{"compound": "AlGdO3 perovskite", "space_group": "Pnma", "method": "revPBE+D3", "volume [Å³/atom]": 10.4, "experiment": "volume 10.38 Å³/atom (295 K, diffraction)"}
{"compound": "C2K2MgO6", "space_group": "R-3m", "method": "r2SCAN+D4", "volume [Å³/atom]": 11.8}
{"compound": "L12 Au3Pd", "method": "revPBE+D3", "volume [Å³/atom]": 16.2}
{"compound": "hexagonal Br3La", "method": "r2SCAN+D4", "volume [Å³/atom]": 31.3, "experiment": "volume 30.98 Å³/atom (diffraction)"}
{"compound": "cubic ZrO2", "space_group": "Fm-3m", "method": "revPBE", "volume [Å³/atom]": 11.3, "experiment": "volume 10.99 Å³/atom (diffraction)"}
{"compound": "orthorhombic N2SiZn", "space_group": "Pna2_1", "method": "B3LYP", "volume [Å³/atom]": 10.5}
{"compound": "La10OSe14", "space_group": "I41/acd", "method": "revPBE+D3", "volume [Å³/atom]": 25.8, "experiment": "volume 26.52 Å³/atom (153 K, diffraction)"}
{"compound": "Cl3V", "space_group": "R-3", "method": "revTPSS", "remark": "it relaxed far from the starting structure", "volume [Å³/atom]": 30.2, "experiment": "volume 22.62 Å³/atom (diffraction)"}
{"compound": "Cu2Rb2S4Ti", "space_group": "P4_2/mcm", "method": "r²SCAN", "volume [Å³/atom]": 23.1, "experiment": "volume 22.95 Å³/atom (153 K, diffraction)"}
{"compound": "InLi", "space_group": "Fd-3m", "method": "vdW-DF-cx", "volume [Å³/atom]": 19.8, "experiment": "volume 19.53 Å³/atom (diffraction)"}
{"compound": "CdI2-type Cl2V", "method": "revPBE", "remark": "it relaxed far from the starting structure", "volume [Å³/atom]": 30.3}
{"compound": "Hf3Si2", "space_group": "P4/mbm", "method": "MACE-MPA-0 (a learned potential that was trained on PBE), at its own relaxed structure and not DFT's", "volume [Å³/atom]": 17.9}
{"compound": "α-NaS2Sb", "method": "r²SCAN", "volume [Å³/atom]": 24.3, "experiment": "NaS2Sb (P-1): volume 23.95 Å³/atom (diffraction)"}
{"compound": "beta-CdTeO3", "space_group": "Pnma", "method": "PBE0", "volume [Å³/atom]": 15.3, "experiment": "volume 14.95 Å³/atom (293 K, diffraction)"}
{"compound": "olivine-type Cd2GeO4", "space_group": "Pnma", "method": "r2SCAN0", "volume [Å³/atom]": 13.5, "experiment": "volume 13.54 Å³/atom (diffraction)"}
{"compound": "C15 Ir2Sc", "method": "r²SCAN", "volume [Å³/atom]": 16.6, "experiment": "volume 16.53 Å³/atom (diffraction)"}
{"compound": "YB4", "space_group": "P4/mbm", "method": "MS2", "volume [Å³/atom]": 10.0, "experiment": "volume 10.16 Å³/atom (diffraction)"}
{"compound": "CCsNS", "space_group": "Pnma", "method": "PBEsol, at 300 K with vibrations, on the crystal relaxed again in that", "volume [Å³/atom]": 27.2, "experiment": "volume 26.31 Å³/atom (diffraction)"}
{"compound": "alpha-AlC2Ti3", "method": "r²SCAN", "volume [Å³/atom]": 12.7}
{"compound": "antifluorite Li2S", "space_group": "Fm-3m", "method": "revPBE+D3", "volume [Å³/atom]": 13.9, "experiment": "volume 15.62 Å³/atom (diffraction)"}
{"compound": "Al3CeNi2", "space_group": "P6/mmm", "method": "optB86b-vdW", "volume [Å³/atom]": 16.1}
{"compound": "C15 Fe2Lu", "method": "r2SCAN+rVV10", "volume [Å³/atom]": 15.4}
{"compound": "ISbSe", "space_group": "Pnma", "method": "vdW-DF3-opt2", "volume [Å³/atom]": 31.4, "experiment": "volume 31.15 Å³/atom (diffraction)"}
{"compound": "2H-WSe2", "space_group": "P63/mmc", "method": "GGA-PBE", "volume [Å³/atom]": 24.4, "experiment": "volume 20.15 Å³/atom (diffraction)"}
{"compound": "calciotantite (CaO11Ta4)", "method": "GGA-PBE", "volume [Å³/atom]": 13.2, "experiment": "volume 12.81 Å³/atom (diffraction)"}
{"compound": "orthorhombic C3Fe7", "space_group": "Pnma", "method": "PBEsol, at 300 K with vibrations, on the crystal relaxed again in that", "volume [Å³/atom]": 8.8, "experiment": "volume 9.31 Å³/atom (diffraction)"}
{"compound": "Tl2Hg3Se4", "space_group": "C2/c", "method": "BEEF-vdW", "volume [Å³/atom]": 33.4, "experiment": "volume 27.26 Å³/atom (293 K, diffraction)"}
{"compound": "OTl2", "space_group": "R-3m", "method": "SCAN", "volume [Å³/atom]": 23.4, "experiment": "volume 22.51 Å³/atom (diffraction)"}
{"compound": "beta-Mo2N", "method": "r2SCAN+D4", "volume [Å³/atom]": 11.9, "experiment": "volume 11.76 Å³/atom (diffraction)"}
{"compound": "1T-PtS2", "method": "DFT-LDA", "volume [Å³/atom]": 16.6, "experiment": "volume 18.26 Å³/atom (diffraction)"}
{"compound": "CoCO3", "space_group": "R-3c", "method": "r2SCAN+U", "volume [Å³/atom]": 9.4, "experiment": "volume 9.39 Å³/atom (diffraction)"}
{"compound": "antifluorite Li2Se", "method": "GGA-PBEsol", "volume [Å³/atom]": 17.5, "experiment": "volume 18.05 Å³/atom (diffraction)"}